PET-OMat-S (machine-learned potential) gives Mn₂Fe₃ (Immm) a bulk elastic modulus of 151 GPa. As measured, Mn2Fe3 (alloy, Fm-3m) has a bulk modulus of 123 GPa (293 K, ultrasonic pulse-echo overlap).
PET-OMat-S (machine-learned potential) gives VMoCoNi₃ (C2) a bulk elastic modulus of 214 GPa.
MACE-MPA-0 (machine-learned potential) gives WIrO₄ (Cmmm) (remark: doubtful: it relaxed to a cell whose proportions differ from the given one's by over 8%) a bulk elastic modulus of 233 GPa.
MACE-MPA-0+D3(BJ) (machine-learned potential) predicts that MoSeTe (P6₃mc) has a bulk elastic modulus of 49 GPa.
MACE-MPA-0+D3(BJ) (machine-learned potential) gives In₄GaSbAs₄ (Imm2) a bulk elastic modulus of 56 GPa.
PBE predicts that vacancy-ordered double perovskite Rb₂SnCl₆ (Fm-3m) has a bulk elastic modulus of 10 GPa.
MACE-MPA-0 (machine-learned potential) gives SnSi2HfO8 (Pmmm) a bulk elastic modulus of 227 GPa.
rigid-ion Morse (force field) predicts that Sc2SiGeO7 (Cm) has a bulk elastic modulus of 161 GPa.
PBEsol predicts that Ga₄AlPAs₄ (I-4m2) has a bulk elastic modulus of 73 GPa.
PET-MAD-S 1.6 (machine-learned potential) predicts that CuAgZn4In2Se8 (Amm2) has a bulk elastic modulus of 57 GPa.
PBEsol predicts that Sn₂ZrTiO₆ (R3m) has a bulk elastic modulus of 122 GPa.
SevenNet-0 (machine-learned potential) predicts that Si₃GeSn₂ (P3m1) has a bulk elastic modulus of 52 GPa.
PET-OMAD-S (machine-learned potential) predicts that Au₃CuSn₄ (P2/m) has a bulk elastic modulus of 85 GPa.
PET-OMat-S (machine-learned potential) gives Fe₄Co₆Mn₅Ni (Fmmm) a bulk elastic modulus of 136 GPa.
MACE-MPA-0 (machine-learned potential) predicts that Hg₄S₂TeSe (Pm) has a bulk elastic modulus of 39 GPa.
GFN1-xTB (tight binding) gives Cu₃AgBr₄ (P-43m) a bulk elastic modulus of 48 GPa.
SevenNet-0+D3(BJ) (machine-learned potential) gives MgGeBr6 (R3) a bulk elastic modulus of 13 GPa.
MACE-MPA-0 (machine-learned potential) predicts that RuCo₂IrSi₈ (Cmmm) has a bulk elastic modulus of 169 GPa.
PBEsol predicts that Ta₃Ge₄Si₂ (C222) has a bulk elastic modulus of 177 GPa.
MACE-MPA-0 (machine-learned potential) predicts that Ga₂Al₄SbPAs₄ (C222) has a bulk elastic modulus of 73 GPa.
SevenNet-0 (machine-learned potential) gives Ge₂SnSiO₈ (P1) a bulk elastic modulus of 24 GPa.
PET-MAD-S 1.6 (machine-learned potential) predicts that K₄HgAsP (R3m) has a bulk elastic modulus of 17 GPa.
r²SCAN gives In₃Sn (I4/mmm) a bulk elastic modulus of 44 GPa.
PBE+D3(BJ) predicts that Zr₃SSe₅ (Cm) has a bulk elastic modulus of 37 GPa.